- orthorhombic PbS in Amm2, no. 38, +1.5% equibiaxial strain in (001): DFT-PBEsol volume 29 Å³ per atom; vs observed: unstrained PbS (Fm-3m): volume 25.86 Å³/atom (120 K, diffraction)
- C20H20F6O4PS12 in P-1, at 1.5 GPa: r2SCAN+D3(BJ) volume 11 Å³ per atom; vs observed: C20H20F6O4PS12 (P-1) at ambient pressure: volume 12.20 Å³/atom (293 K, diffraction)
- monoclinic Ag₂HfSe₃ in C2/m, no. 12: PET-OMat-S (machine-learned potential) volume 25 Å³ per atom
- tetragonal Sr₄CaCd in P4/mmm, no. 123: PET-OMAD-S (machine-learned potential) volume 43 Å³ per atom
- triclinic C₁₆H₂₄B₂P₂ in P1̄, no. 2, at 2 GPa: rVV10 volume 8 Å³ per atom; vs observed: C16H24B2P2 (P-1) at ambient pressure: volume 9.55 Å³/atom (99 K, diffraction)
- K2NiF4-type Sr₂SnO₄ in I4/mmm, no. 139, at 3 GPa: DFT-r2SCAN volume 15 Å³ per atom
- hexagonal YPd₂Zn₃ in P6/mmm, no. 191: HSE12s+SOC volume 17 Å³ per atom
- TaCu5 in P-62m, +2% uniaxial strain along [0001]: ADP (force field) (remark: doubtful: it relaxed to a cell whose proportions differ from the given one's by over 8%) volume 14 Å³ per atom
- BaMgYTaO6 in F-43m: DFT-r2SCAN volume 13 Å³ per atom
- orthorhombic Cu₂Ni in Cmcm, no. 63: MACE-MPA-0 (machine-learned potential) volume 12 Å³ per atom
- hexagonal TiNb₂AlC₂ in P6₃/mmc, no. 194: DFT-PBEsol volume 13 Å³ per atom
- tetragonal Cs₂HfClBr₅ in I4mm, no. 107: DFT-HSE06 volume 38 Å³ per atom